First-principles data

Q: What does HSE06 hybrid DFT give for Sn3GaIn2Ag2 [C222, orthorhombic] (+1% equibiaxial strain in (100)) (remark: doubtful: it relaxed to a cell whose proportions differ from the given one's by over 8%)?
A: The calculated energy gap is 0.00 eV.

Task: estimate the DFT (PBEsol) result for LiIn5S4Se4 [P-42m] (+2% uniaxial strain along [110]).
Answer: calculated energy gap 1.00 eV

Task: estimate the DFT-LDA result for C5H5NSe3 [P-1].
Answer: calculated energy gap 0.56 eV

Q: What does DD-r2SCANH give for TaAlCa2O6 [Fm-3m, cubic]?
A: The calculated energy gap is 6.10 eV.

Task: estimate the DFT (PBEsol) result for In2CdSiO6 [R3, rhombohedral] (+4.5% axial strain along [0001] at fixed cross-section).
Answer: calculated energy gap 1.03 eV

Q: What does HSE06+D3(BJ) give for C17H22B10 [P-1, triclinic] (external pressure of 1.5 GPa)?
A: The calculated energy gap is 2.55 eV.

When SiO2 (phase not stated) is measured, the band gap is 9.0 eV (300 K).
Task: estimate the r2SCAN meta-GGA result for SiO2 [P6_222, hexagonal].
Answer: calculated energy gap 6.29 eV

When N2 (Pa-3) is measured, the optical gap is 8.5 eV (film, 6 K, VUV absorption).
Q: What does r2SCANh give for N [P-1, triclinic] (uniaxial strain ε = -0.75% along [010])?
A: The calculated energy gap is 8.39 eV.

Q: What does r2SCAN meta-GGA give for TiAu6Sn [C2/m] (+1.5% biaxial strain in the (001) plane)?
A: The calculated energy gap is 0.00 eV.

Task: estimate the TASK result for Be2SSe [I-42d] (-3% biaxial strain in the (100) plane, other dimensions held).
Answer: calculated energy gap 3.68 eV

Task: estimate the sX-LDA result for OsO4 [I-42m, tetragonal].
Answer: calculated energy gap 3.98 eV

In experiments on unstrained Pd0.5Co0.5 (alloy), the band gap is 0 eV (metallic, no gap).
Q: What does WC give for PdCo [Pm-3m, cubic] (at the lattice parameters of CoNi)?
A: The calculated energy gap is 0.00 eV.

Task: estimate the r2SCAN-L result for Al6NbTi [Cmme, orthorhombic].
Answer: calculated energy gap 0.00 eV

Task: estimate the PBEsol+DMFT result for ordered Mo0.5W0.5N2 [P-6m2, hexagonal].
Answer: calculated energy gap 1.26 eV

Task: estimate the sX-LDA result for Al2CaBaO5 [Cm, monoclinic].
Answer: calculated energy gap 4.16 eV

Task: estimate the HSE06 hybrid DFT result for K3VTe4 [I-43m].
Answer: calculated energy gap 1.37 eV